{"formula": "GeSi13", "sg": "R3m", "case": "(0001) plane strained biaxially by +2.4%", "xc": "GGA-PBEsol", "unit cell dimension a [Å]": 3.945, "c-axis lattice parameter [Å]": 65.34, "volumetric mass density [g cm⁻³]": 2.477, "⟨dNN⟩ [Å]": 2.361, "d_min(Ge–first shell) [Å]": 2.405, "distance from Ge to its farthest first-shell neighbor [Å]": 2.411}
{"formula": "Ga4S2SeTe", "sg": "P3m1", "case": "-2% [1-100] uniaxial strain", "xc": "PET-OMAD-S+D3(BJ) (machine-learned potential)", "remark": "without LO-TO splitting", "highest phonon wavenumber at q = 0 (without LO–TO splitting) [cm^-1]": 339}
{"formula": "ordered GeS0.5Se0.5", "case": "2D sheet, +2% in-plane uniaxial strain perpendicular to the shortest lattice vector, other dimensions fixed", "xc": "GGA-PBEsol", "E_vac − E_CBM [eV]": 3.43}
{"formula": "ordered Si0.5Sn0.5", "sg": "Pmma", "case": "(001) plane strained biaxially by +0.75%", "xc": "GFN1-xTB (tight binding)", "volume per atom [Å³/atom]": 27.0}
{"formula": "AsGa2N", "sg": "P3m1", "xc": "revPBE", "mean density of states in a window of roughly ±0.2 eV centred on EF [states/eV per atom]": 0.135}
{"formula": "SnGe", "sg": "F-43m", "xc": "optB88-vdW", "volume per atom [Å³/atom]": 30.5}
{"formula": "Ag2BiO6P", "sg": "R3", "xc": "LDA", "remark": "doubtful", "mean density of states in a window of roughly ±0.2 eV centred on EF [states/eV per atom]": 0.202}
{"formula": "IrMo", "sg": "P-3m1", "xc": "optB88-vdW", "remark": "doubtful: it includes the strain energy of another functional's geometry", "ΔEf [eV/atom]": 0.11}
{"formula": "Co4GeNi", "sg": "P-6m2", "case": "external pressure of 2.5 GPa", "xc": "GGA-PBEsol", "mean density of states in a window of roughly ±0.2 eV centred on EF [states/eV per atom]": 1.313, "spin polarization near EF [%]": -60.37, "maximum site-projected spin moment [μB]": 1.474}
{"formula": "Co3Sn2S2", "sg": "R-3m", "case": "spins ferromagnetic", "observed": "Co3Sn2S2 (R-3m): saturation moment per atom 0.1314 μB (single crystal, magnetisation)", "xc": "WC", "total magnetic moment per atom [Bohr magnetons per atom]": 0.12}
{"formula": "cubic O3PbV", "case": "(001)-layered antiferromagnetic order", "xc": "r²SCAN", "computed band gap [eV]": 0.00}
{"formula": "Ge4Ni4Pd3Si", "sg": "I4mm", "case": "(001) plane strained biaxially by -1%", "xc": "PET-OMat-S (machine-learned potential)", "E_strain [meV atom⁻¹]": 1.701, "average in-plane stress (tensile positive) [GPa]": -1.976}
{"formula": "O6RuSnSr2", "sg": "P4/mmm", "case": "external pressure of 5 GPa", "xc": "LAK", "mean density of states in a window of roughly ±0.2 eV centred on EF [states/eV per atom]": 0.132, "spin polarization near EF [%]": -99.19, "maximum site-projected spin moment [μB]": 1.425}
{"formula": "rutile VO2", "sg": "P42/mnm", "xc": "GGA-PBEsol", "mean density of states in a window of roughly ±0.2 eV centred on EF [states/eV per atom]": 0.506, "spin polarization near EF [%]": 83.19, "maximum site-projected spin moment [μB]": 0.802}
{"formula": "ordered W0.6Mo0.4", "sg": "C2/m", "xc": "TPSS", "computed band gap [eV]": 0.00}
{"formula": "AgNO3", "sg": "R-3c", "observed": "AgNO3 (Pbca): volume 12.97 Å³/atom (diffraction)", "xc": "GGA-PBE", "volume per atom [Å³/atom]": 13.9}
{"formula": "HfO8TiZr2", "sg": "I-42m", "xc": "GGA-PBEsol", "electron band mass [m_e]": 2.89}
{"formula": "ordered Sn0.125Ge0.625Si0.25", "sg": "P3m1", "xc": "GGA-PBE", "ΔEf [eV/atom]": 0.06}
{"formula": "B3Fe4", "sg": "C2/c", "xc": "GGA-PBEsol", "volume per atom [Å³/atom]": 8.3}
{"formula": "CrInO8V2", "sg": "C2/m", "xc": "GGA-PBEsol", "ΔEf [eV/atom]": -2.19}
{"formula": "Br2FeNiP2", "sg": "Pm", "xc": "PET-OMat-S (machine-learned potential)", "remark": "without LO-TO splitting", "highest phonon wavenumber at q = 0 (without LO–TO splitting) [cm^-1]": 419}
{"formula": "zeta′-Au5Sn", "case": "(0001) plane strained biaxially by -0.75%", "xc": "PET-OMAD-S (machine-learned potential)", "E_strain [meV atom⁻¹]": 0.299, "average in-plane stress (tensile positive) [GPa]": -0.413}
{"formula": "ScSi2TaO8", "sg": "I-4m2", "xc": "GGA-PBE", "remark": "doubtful: it includes the strain energy of another functional's geometry", "ΔEf [eV/atom]": -2.87}
{"formula": "ordered MoS1.5Se0.5", "sg": "P3m1", "case": "(0001) plane strained biaxially by +3%", "xc": "PBE0@PBE", "computed lowest direct bandgap [eV]": 2.249}
{"formula": "W3ReS6Se2", "sg": "P3m1", "xc": "PET-OMat-S (machine-learned potential)", "remark": "doubtful: it includes the strain energy of another functional's geometry", "ΔEf [eV/atom]": -0.61}
{"formula": "B7N6P", "sg": "I-4m2", "case": "(001) plane strained biaxially by +2.25%", "xc": "PET-OMAD-S (machine-learned potential)", "volume per atom [Å³/atom]": 6.7}
{"formula": "ordered Cd0.5Hg0.5Br2", "sg": "P-4m2", "case": "(001) plane strained biaxially by -0.75%", "xc": "PBE+D3(BJ)", "perpendicular strain ε⊥ along the (001) normal [%]": 1.213}
{"formula": "C6Si5Sn", "sg": "R3", "xc": "GFN1-xTB (tight binding)", "volume per atom [Å³/atom]": 11.6}
{"formula": "Cl4InNa", "sg": "R-3m", "case": "external pressure of 3 GPa", "xc": "HSE06@PBE", "computed lowest direct bandgap [eV]": 3.901}
{"formula": "Al2Ga3InN6", "sg": "Cm", "case": "(001) plane strained biaxially by -0.5%", "xc": "GGA-PBE", "volume per atom [Å³/atom]": 12.0}
{"formula": "Cd2SSe", "sg": "P-4m2", "case": "+2% uniaxial strain along [100]", "xc": "PBEsol+D3", "computed band gap [eV]": 0.88}
{"formula": "ordered W0.5Mo0.5S2", "case": "2D sheet", "xc": "GGA-PBEsol", "lowest optical-branch frequency at the BZ center (negative for an imaginary mode) [cm^-1]": 144.6}